DFT results

Compound, Symmetry, Case, observed, Functional, Result
CaF6Li2Mn, "R3, no. 146", -, -, DFT-PBE, heat of formation -3.01 eV per atom
LiLaO2, I41/amd, -, -, DFT-HSE06, theoretical electronic band gap 4.37 eV
Ta3B8, P6/mmm, -, -, DFT-PBE, heat of formation -0.55 eV per atom
BaO3Tc, "Pm-3m, no. 221", "double counting: following, kelvin: 600", -, PBEsol+DMFT at 600 K, magnetic-ion share of the DMFT DOS at the gap edge where that share is smaller (0 if gapless or if a wide band sets the gap) 69 %
ZnIr2Te2Se2, I41md, -, -, "a Pourbaix diagram (r2SCAN, with tabulated energies of ions and oxides)", "max. dissolved or volatilized atom fraction (O and H not counted, pH 7, E = −0.7 to 0.7 V) 57 %; Pilling–Bedworth ratio for the O-containing solids formed at the material's least stable point from −0.7 to 0.7 V at pH 7 0.0; max. ΔG_pbx (pH 7, −0.7 to 0.7 V) 0.47 eV per atom"
H9KTcTl, "P3m1, no. 156", -, -, DFT-r2SCAN, magnetic moment per atom 0.00 Bohr magnetons per atom
Bi2Cl13Mn2Tl3, "P1, no. 1", -, -, DFT-r2SCAN, theoretical density 4.33 g/cm^3; energy relative to competing phases 35 meV atom⁻¹; E_coh per atom 3.01 eV per atom
TmAu, Cmcm, -, -, DFT-PBEsol, theoretical density 13.82 g/cm^3; density of states at the Fermi level 0.67 per eV per atom
Mn2TeO6, P42/mnm, -, -, r2SCAN+U, transport spin polarization for the optimal current direction 0.0 %; max. AM spin splitting 0.00 eV; mean altermagnetic band splitting 0.000 eV; stabilization energy of the best altermagnetic state over the best non-altermagnetic state -103.0 meV per magnetic atom
AsBiY2, "Fd-3m, no. 227", -, -, DFT-r2SCAN, magnetic moment per atom 0.00 Bohr magnetons per atom
Cr2O7P2, "C2/m, no. 12", -, -, r2SCAN+U, theoretical density 3.57 g/cm^3; energy relative to competing phases 41 meV atom⁻¹
BaCd2Sb2, "P-3m1, no. 164", -, -, r2SCANh, heat of formation -0.74 eV per atom
FeHfI3Cl3, Pmn21, -, -, r2SCAN+rVV10, theoretical density 4.71 g/cm^3; E_coh per atom 3.76 eV per atom
CaF6MgRb2, "Fm-3m, no. 225", -, -, DFT-r2SCAN, theoretical density 3.80 g/cm^3; energy relative to competing phases -14 meV atom⁻¹; E_coh per atom 4.70 eV per atom
Li3SbS4, P-43m, -, -, DFT-HSE06, "theoretical smallest direct band-gap energy Eg,dir 2.54 eV; theoretical density 2.60 g/cm^3; energy relative to competing phases 25 meV atom⁻¹"
Bi2CuO4, C2/c, -, "Bi2CuO4 (kusachiite, P4/ncc): density 8.64 g/cm³ (X-ray density)", DFT-r2SCAN, theoretical density 8.38 g/cm^3; energy relative to competing phases 40 meV atom⁻¹; E_coh per atom 3.95 eV per atom
B2Th, "P6/mmm, no. 191", -, -, DFT-r2SCAN, theoretical electronic band gap 0.00 eV
Br3NSe2, "C2, no. 5", -, -, r2SCAN+D4, heat of formation 0.18 eV per atom
NiSbTe, "P2_13, no. 198", -, -, DFT-r2SCAN, V/N 21.3 Å³/atom
elpasolite Br6Cs2NaSc, -, -, -, the RPA on formation and cohesion (on PBEsol's orbitals), ΔEf^RPA -2.04 eV per atom; RPA cohesive energy 3.24 eV per atom
Mn2Pt3O8, R-3m, -, -, r2SCAN+U, theoretical density 8.60 g/cm^3; energy relative to competing phases 180 meV atom⁻¹
Cs2O12SrV4, "P4/mmm, no. 123", -, -, DFT-r2SCAN, heat of formation -2.70 eV per atom
B6Be, "C2/m, no. 12", -, B6Be (tetragonal): density 2.35 g/cm³ (theoretical density), DFT-PBE, theoretical density 2.53 g/cm^3; energy relative to competing phases 264 meV atom⁻¹; E_coh per atom 5.63 eV per atom; density of states at the Fermi level 0.14 per eV per atom
CdHg4O5, "C2, no. 5", -, -, DFT-r2SCAN, smallest direct gap of the r2SCAN band structure underlying the model 1.54 eV